crystal; symmetry; case; theory; remark; calculated band-gap energy [eV]; experimental value
orthorhombic Cu₂GeS₃; Imm2; -; HSE06; -; 0.75; Cu2GeS3 (Cc): band gap 1.59 eV (exciton photoluminescence)
orthorhombic BaMg₂S₃; Immm; -; HSE06; -; 2.91; -
monoclinic GeSSe; P2₁/c; -; DD-r2SCANH with spin-orbit coupling; -; 3.00; -
cubic F₆SnZr; Fm3̄m; -; HSEsol; -; 5.55; -
orthorhombic Co₃FeGe; Cmcm; -; r2SCAN; -; 0.00; -
AlNbO4; P-421m; -; HSE06; -; 3.72; -
monoclinic Ga₆S₇; P2₁/m; -; HSE06; -; 0.63; -
GaInO₃ II; -; -; HSE06; -; 3.28; GaInO3 (β-Ga2O3 type, C2/m): band gap 3.3 eV (approximate)
Be8Sn7CAs12P4; P1; -; r2SCANh; -; 1.08; -
triclinic BiO₂₄Sr₈Zr₇; P1̄; -; r2SCAN0; -; 1.34; -
monoclinic AlO₄Ta; P2/c; -; G0W0 with spin-orbit coupling; -; 5.98; -
zinc-blende CdS; F-43m; -; r2SCAN+rVV10; -; 1.52; band gap 2.42 eV (sphalerite, 298 K)
Li4FeNbW2O12; P1; -; HSE06; -; 3.70; -
cubic Pb₃Th; Pm3̄m; -; r2SCAN; -; 0.00; band gap 0 eV (AuCu3 type, a metal, no gap)
stannite CdCu₂Se₄Sn; I4̄2m; -; HSE06; -; 0.61; band gap 0.96 eV
Ag2ZnSnS4; I-4; -; an optimally tuned hybrid with spin-orbit coupling; -; 2.05; -
orthorhombic IrS₂; Pnma; -; G0W0 with spin-orbit coupling; -; 0.99; optical gap 0.9 eV (300 K, direct)
As2O3; P21; -; HSE06; -; 4.61; As2O3 (phase not stated): band gap 4.0 eV (approximate value)
trigonal Al₂La₃Mg; P3̄m1; -; r2SCAN; -; 0.00; -
alpha-Ti; -; -; PBEsol; -; 0.00; band gap 0 eV (a metal, no gap)
orthorhombic B₄MnVW₂; Pmm2; -; r2SCAN; -; 0.00; -
monoclinic CdC₄N₂H₁₀Cl₄F₆; C2/c; -; HSE06; -; 5.17; -
hexagonal O₂SY₂; -; -; DD-r2SCANH with spin-orbit coupling; -; 4.81; band gap 4.7 eV
K2NiF4-type Ba₂O₄Zr; -; -; G0W0 with spin-orbit coupling; -; 5.19; -
Zn5In2S8; I-4m2; -; DD-RSH-CAM with spin-orbit coupling; -; 3.19; Zn5In2S8 (hexagonal): band gap 2.84 eV
trigonal Br₂Er₂Si; P3̄m1; -; HSE06; 4f levels left out; 0.26; -
ZrIn2Ga; I4/mmm; -; r2SCAN; -; 0.00; -
AgHg12Cd11O24; C2/m; -; r2SCANh; -; 1.59; -
monoclinic AsSb₂Se₂; C2/m; -; G0W0 with spin-orbit coupling; -; 0.36; -
MgMoN2; P63/mmc; start: r²SCAN; GW (G0W0 from r2SCAN); -; 1.29; -
dolomite-type B₂CaO₆Sn; -; -; HSE06; -; 5.96; -
orthorhombic BaO₆PbTi₂; Amm2; -; HSE06; -; 3.19; -